Calculations on c-boron arsenide (uniaxial strain ∥ [001]: -2%) with DFT-HSE06 yield a computed band gap of 1.47 eV. In experiments on unstrained BAs (zincblende, F-43m), the band gap is 1.83 eV (single crystal, UV-Vis transmission).
Calculations on tetragonal silicon ditelluride [I-42d] with rev-vdW-DF2 yield a computed band gap of 1.05 eV.
Calculations on anatase-type zirconium dioxide (external pressure of 12 GPa) with WC yield a computed band gap of 3.95 eV. Experiment gives ZrO2 (phase not stated) at ambient pressure a band gap of 5.68 eV.
Calculations on In2NSb [R3m] with r2SCAN+SOC yield a computed band gap of 0.00 eV.
With r2SCAN+rVV10, we obtain for rhombohedral ZnHg2PbS4 [R3m] (cell parameters taken from CdHg2ZnS4) a computed band gap of 1.02 eV.
Calculations on monoclinic ZrHf2SSe5 [Cm] with GW (G0W0@HSE06) yield a computed band gap of 1.51 eV.
With DFT-HSE06, we obtain for ScIn2AlN4 [Cmmm] a computed band gap of 2.22 eV.
Calculations on tetragonal ordered Ga0.2Al0.8P [I-4] ((001) biaxial strain, ε∥ = +1.6%, ε⊥ = 0) with DFT-HSE06 yield a computed band gap of 2.25 eV.
Calculations on orthorhombic TiGeSi [Imm2] with DFT-HSE06 yield a computed band gap of 0.00 eV.
Calculations on Rb2PdH6 [Fm-3m] (+0.8% uniaxial strain along [110]) with M05-2X yield a computed band gap of 6.67 eV.
Calculations on rhombohedral MgBe3SeTe3 [R3m] ([0001] axis strained by -2.4%, remaining dimensions unchanged) with RS-DDH yield a computed band gap of 2.48 eV.
With SCAN, we obtain for trigonal SrGe2S3 [P-3m1] a computed band gap of 1.11 eV.
Calculations on tetragonal Pd3Rh2 [I4/mmm] with DFT-r2SCAN yield a computed band gap of 0.00 eV.
With DFT-HSE06, we obtain for shcherbinaite (vanadium(V) oxide) (-1.5% equibiaxial strain in (100)) a computed band gap of 3.31 eV. In experiments on unstrained V2O5 (orthorhombic layered (Pmmn)), the optical gap is 2.3 eV (single crystal, 300 K, transmission EELS).
Calculations on K2TiRuO6 [Fm-3m] with DFT-HSE06 yield a computed band gap of 0.00 eV.
With DFT-HSE06, we obtain for chalcopyrite silver gallium telluride (-1.5% equibiaxial strain in (110)) a computed band gap of 1.26 eV. As measured, unstrained AgGaTe2 (chalcopyrite, I-42d) has a band gap of 1.32 eV (298 K, direct).
Calculations on Co3CuAl4 [P4/mmm] with DFT (LDA) yield a computed band gap of 0.00 eV.
With mTASK, we obtain for tetragonal TaTlK2Se4 [I-42m] a computed band gap of 3.38 eV.
With DFT (LDA), we obtain for LaRhIn2 [Cmcm] a computed band gap of 0.00 eV.
Calculations on rhombohedral Ba2NaKBr6 [R3] with PBEsol+D3(BJ) yield a computed band gap of 4.42 eV.
Calculations on monoclinic ZnSn2PbSe3S [Cm] with DFT-HSE06 yield a computed band gap of 1.28 eV.
With CAM-B3LYP, we obtain for hexagonal ordered Mg0.75Zn0.25O [P-6m2] a computed band gap of 7.31 eV.
Calculations on Pt2AuIn [P4/mmm] with DFT-HSE06 yield a computed band gap of 0.00 eV.
Calculations on CaClI [C2/m] (+1.5% uniaxial strain along [001]) with HISS yield a computed band gap of 5.80 eV.